Computed values

When MoTaN2 [P-3m1] (under biaxial strain of +1.6% in the (10-10) plane) is calculated with BLYP, the volume is 11.2 Å³ per atom.
We ran SevenNet-0 (machine-learned potential) on Cd4SSeTe2 [C2/m] and found that its volume is 25.6 Å³ per atom.
We ran MACE-MPA-0 (machine-learned potential) on CaMg4La [F-43m] and found that its volume is 28.5 Å³ per atom.
When InAg2Mg [Fm-3m] (under uniaxial strain of -4.5% in the [111] direction) is calculated with DFT-PBE (remark: doubtful: the k-mesh, or the interpolation on it, may be too coarse), the density of states N(E) averaged over approximately EF ± 0.2 eV is 0.216 states/eV per atom and the Fermi-surface average of vF is 13.39 10⁵ m/s.
We ran DFT-PBEsol on La2OSe2 [Pnma] (in the Gd2OSe2 lattice) and found that its average distance from each atom to its closest neighbor is 2.546 Å and its La-site bond distance averaged over the first neighbor shell is 2.356 Å.
When ordered Ga0.75Al0.25As [Pm] (under biaxial strain of +1% in the (001) plane) is calculated with GFN1-xTB (tight binding), the volume is 23.8 Å³ per atom.
When MoMnGe2 [P21] (under biaxial strain of +2% in the (001) plane) is calculated with DFT (LDA), the density of states N(E) averaged over approximately EF ± 0.2 eV is 0.689 states/eV per atom, the spin polarisation in the vicinity of the Fermi level is 1.88 % and the largest on-site spin moment is 2.375 μB.
When cubic perovskite barium titanate is calculated with DFT-PBE, the lowest zone-center optical phonon frequency (negative if imaginary) is -246.7 cm-1.
When Al2PtCo2 [I4/mmm] is calculated with DFT-PBE, the density ρ is 9.496 g cm⁻³, the average distance from each atom to its closest neighbor is 2.511 Å, the cell length a is 2.987 Å and the average distance from the Pt site to its 14 nearest neighbors is 2.790 Å.
We ran rVV10 on TiW2HfSi4 [Pm] and found that its density of states N(E) averaged over approximately EF ± 0.4 eV is 0.574 states/eV per atom.
Experiment gives TiFeO3 (R-3) a volume of 10.53 Å³/atom (diffraction). We ran PET-OMat-S (machine-learned potential) on TiFeO3 [R3c] and found that its volume is 10.9 Å³ per atom.
We ran DFT (LDA) on OsNbLi2S6 [R-3] (at a pressure of 8 GPa) and found that its calculated energy band gap is 0.00 eV.
We ran DFT-PBE on lithium metasilicate [Cmc21] and found that its VRH shear modulus G is 51.36 GPa and its E_Hill is 125.0 GPa.
We ran GLLB-SC on SnSiC2 [P3m1] (-0.75% biaxial strain in the (0001) plane) and found that its calculated smallest direct gap is 3.156 eV.
We ran SevenNet-0 (machine-learned potential) on ZnMgPI [P3m1] and found that its C44 is 5.38 GPa, its Voigt-Reuss-Hill Poisson ratio ν_VRH is 0.375, its polycrystalline P-wave velocity is 3.463 km/s, its shear sound speed (polycrystalline) is 1.547 km/s and its Debye temperature from elastic constants is 167.5 K.
When unstrained KF (Fm-3m) is measured, the volume is 19.11 Å³/atom (diffraction). When potassium fluoride [Fm-3m] (under biaxial strain of +2.4% in the (111) plane) is calculated with PBEsol+D3(BJ), the volume is 18.2 Å³ per atom.